DFT results

trigonal LiCdZnTe₃ (P-3m1) / r2SCAN+rVV10 / volume: 29 Å³ per atom
cubic CoHf₂N₄ (Fd-3m) / r2SCAN / shear modulus: 109 GPa / Young's modulus: 277 GPa
Sr3BN3 (P4/mmm), (110) surface / r2SCAN+rVV10 / surface energy: 0.7 J/m²
triclinic Cs₈Zr₄Ti₁₂O₃₅Te (P1) / r2SCAN / density: 4.02 g/cm³ / cohesive energy: 6.19 eV/atom
Cs12LiAg5BiTa5Te20Se4 (F222) / r2SCAN+rVV10 / net magnetic moment: 0.0 μB per atom
orthorhombic Y₂ThSiON₄ (Cmc2₁) / r2SCAN / volume: 15 Å³ per atom
monoclinic ZrTaVIr₃Sn₂Bi (101) (Cm) / r2SCAN (remark: may be polar) / surface energy: 1.9 J/m²
trigonal Ca₃Zr₄O₄ (01-12) (P-3m1) / r2SCAN / surface energy: 1.4 J/m²
monoclinic SbAsO₄ (P2₁/m) / r2SCAN / volume: 15 Å³ per atom [experiment: volume 14.65 Å³/atom (diffraction)]
trigonal Co₂CuTe (P-3m1) / r2SCAN / shear modulus: 20 GPa / Young's modulus: 51 GPa
NpV2O6 (C2/m) / HSE06 / calculated band gap: 2.6 eV
monoclinic Cs₃AsO (Cm) / r2SCAN / volume: 36 Å³ per atom
tetragonal Mg₃₈HgS₃₉ (P4) / r2SCAN / net magnetic moment: 0.0 μB per atom
monoclinic Nb₄MoO₁₃ (Pm) / r2SCAN / formation energy: -2.7 eV per atom
monoclinic Sr₂Cu(AsO₄)₂ (C2/m) / r2SCAN+U / shear modulus: 20 GPa / Young's modulus: 54 GPa
La7Tl (Fm-3m) / r2SCAN / formation energy: -0.1 eV per atom
InTh5Te4 (Pmma), (115) surface / r2SCAN+rVV10 / work function: 2.9 eV
AgPb2Nb3O10 (Cm) / HSEsol / calculated band gap with spin-orbit coupling: 1.57 eV / density: 7.33 g/cm³
LaGeSe3 (P21/c) / r2SCAN+D4 / formation energy: -1.3 eV per atom
tetragonal NiPtZn₂ (101) (P4/mmm), spin polarization neglected / r2SCAN / work function: 4.4 eV
Mo2Sn30Ge15Si15Sb2 (P1) / r2SCAN / shear modulus: 27 GPa / Young's modulus: 70 GPa
hexagonal Mn5Ge3 (P63/mcm) / revTPSS / largest atomic moment: 3.05 μB / magnetisation: 1.48 T / size of the spin polarisation at Fermi level: 23 % / lead of parallel spins over the best other order: 34 meV per magnetic atom [experiment: ordered moment 2.82 μB (hexagonal D8_8 (Mn5Si3 type), single crystal, for Mn, 2 K, isothermal dc magnetization), saturation magnetisation 1.343 T (bulk material)]
monoclinic ordered BeSiSb₀.₅As₁.₅ (101) (C2) / r2SCAN / surface energy: 1.0 J/m²
orthorhombic SrGdAlO₄ (Cmcm) / r2SCAN / density: 6.62 g/cm³ / energy above competing phases: 29 meV/atom / cohesive energy: 6.37 eV/atom